r2SCAN meta-GGA predicts that the (001) facet of SrAu2P4 [Fddd, no. 70] has a specific surface energy of 0.44 J m⁻². HSE06 hybrid DFT gives CdSiAsP [Cc] a magnetic moment of 0.00 μ_B/atom. r2SCAN meta-GGA predicts that BaRuTeO6 [P312, no. 149] (remark: the magnetic order is undecided) has a largest site-resolved magnetic moment of 1.16 Bohr magnetons, a saturation magnetization of 0.00 T and a ferromagnetic stabilization energy relative to the lowest competing magnetic order of -1 meV per magnetic atom. r²SCAN+U+rVV10 gives the (211) facet of inverse spinel nickel ferrite [Imma, no. 74] (remark: may be polar) a specific surface energy of 1.87 J m⁻². r2SCAN meta-GGA gives Ta54B [P4/mmm, no. 123] (spin polarization neglected) a ΔEf of 0.00 eV/atom. the study of a defect in DD-RSH-CAM (with r²SCAN+rVV10's lattice and size correction) gives H at an interstitial site in Ga2GeI8 [C2/m, no. 12] a defect acceptor level above the VBM (DD-RSH-CAM) of 1.71 eV, a deepest defect level from the nearest band edge (DD-RSH-CAM) of 1.54 eV, a DD-RSH-CAM donor level of Hi below the conduction band minimum of 1.54 eV and a DD-RSH-CAM formation energy of H_i⁺ at the VBM referenced to H2 gas of 0.16 eV. r2SCAN meta-GGA predicts that a neutral vacant Al site in Heusler ScAu2Al has a change in total supercell magnetisation on introducing a vacancy of 0.00 Bohr magnetons. r²SCAN+U gives Mn4OF6 [P42/nmc] a ΔEf of -2.77 eV/atom. r2SCAN meta-GGA gives La5AgTe4 [C2/m, no. 12] (elements: metals) a lowest formation energy of an AB + BA antisite defect pair of -0.03 eV. r2SCAN meta-GGA predicts that ThTa2O7 [C2/m] has a depth of the in-gap state of the self-trapped hole of 2.20 eV and a hole self-trapping energy of 0.82 eV. r²SCAN, harmonic gives BiNb3O9 [P21/m, no. 11] a lowest optical phonon frequency ω_opt(Γ) in r2SCAN (< 0 if imaginary) of -220 cm⁻¹, a r2SCAN maximum zone-center phonon frequency without the nonanalytic correction of 925 cm⁻¹, a r2SCAN minimum phonon frequency ω_min over cell-doubling modes (< 0 if imaginary) of -216 cm⁻¹, a frequency of the most unstable phonon mode from r2SCAN (negative, or 0 if all modes are stable) of -220 cm⁻¹ and an ω_max (r2SCAN) of 936 cm⁻¹. RPA, on RPBE's structures gives the (100) facet of Sc2Ti3Si4 [P21/c, no. 14] (sites: 1) a ΔE_H* (RPA) of -0.61 eV. r2SCAN meta-GGA gives the (102) facet of MgZnSi2As4 [I-4, no. 82] a specific surface energy of 0.76 J m⁻². r2SCAN meta-GGA predicts that FeCo6Ga3 [P21/m, no. 11] has a modulus of rigidity (G) of 93 GPa and a Young's modulus of 241 GPa. r²SCAN+DMFT at 600 K with a fixed double counting, paramagnetic predicts that Fe15Ir [Pm-3m, no. 221] (double counting: fixed, kelvin: 600) has an energy gap from paramagnetic DMFT of 0.0 eV, a largest PM-state long-lived site magnetic moment along one axis calculated with DMFT of 1.99 Bohr magnetons and a maximum DMFT instantaneous local moment √⟨m_z²⟩ of 2.45 Bohr magnetons. HSE06, as a correction to r²SCAN+rVV10 gives the (11-20) surface of Sr3Al2O6 [R-3m] (remark: a learned potential puts a cut that couldn't be used 1.03 J/m² lower; the crystal distorts in a learned potential) a HSE06 ionization potential of 4.79 eV and an E_vac − E_CBM (HSE06, most stable face) of -0.15 eV. r²SCAN+rVV10 gives the (11-20) facet of corundum-type indium(III) oxide a specific surface energy of 1.74 J m⁻². r2SCAN meta-GGA predicts that Cu2BeSnSe4 [I-4, no. 82] has a magnetic moment of 0.00 μ_B/atom. B3LYP gives Cu8Zn16InAl7S32 [I-42m] a ΔEf of -1.03 eV/atom. r2SCAN meta-GGA gives Ba3Pd2Sn2 [Pbcm] a magnetic moment of 0.00 μ_B/atom. r2SCAN meta-GGA gives SrMg4In8 [I4/mmm] a magnetic moment of 0.00 μ_B/atom. r2SCAN meta-GGA gives the (110) facet of Heusler Co2TaGa an E_vac − EF of 4.60 eV. r2SCAN meta-GGA gives the (11-1) facet of CuCd2AlS4 [Cm, no. 8] a specific surface energy of 0.41 J m⁻². r2SCAN meta-GGA predicts that Co8Rh15MoS32 [R-3m, no. 166] has a cell volume per atom of 17.0 Å³/atom. DFT (PBEsol) gives Nb3B2 [P4/mbm, no. 127] a modulus of rigidity (G) of 180 GPa and a Young's modulus of 436 GPa. r²SCAN+U gives CrTi7F24 [P-1, no. 2] a bulk modulus B0 of 21 GPa. r2SCAN meta-GGA gives the (20-1) facet of AgAu5 [Cm, no. 8] an E_ads(H) from r2SCAN of 0.01 eV, an energy of adsorption of OOH (r²SCAN meta-GGA) of 4.131 eV and a r2SCAN adsorption energy of H relative to that of OOH of -4.13 eV. r²SCAN+rVV10 gives In5SnSb3Te [P1, no. 1] a ΔEf of -0.20 eV/atom. r2SCAN meta-GGA gives CdSc2O4 [Fd-3m, no. 227] a mass per unit volume of 4.86 g/cm3, an E_hull (compound itself excluded from the hull) of 2 meV per atom and a cohesive energy (E_coh) of 6.04 eV/atom. r2SCAN meta-GGA gives the (001) facet of Pb8HfZr4Ti3O24 [I4mm, no. 107] a specific surface energy of 0.82 J m⁻². HSE06 hybrid DFT gives rock-salt SrO [Fm-3m] a calculated Eg^dir of 4.88 eV, a calculated Eg (with SOC) of 4.77 eV, a mass per unit volume of 5.03 g/cm3 and an E_hull (compound itself excluded from the hull) of -777 meV per atom. In experiments on it, the smallest direct gap is 5.79 eV (NaCl structure, 2 K, at X), the band gap is 5.7 eV and the density is 5.1 g/cm³ (rock-salt). HSE06 hybrid DFT predicts that tricalcium aluminate (Ca3Al2O6) [R-3, no. 148] has a calculated band-gap energy of 5.23 eV.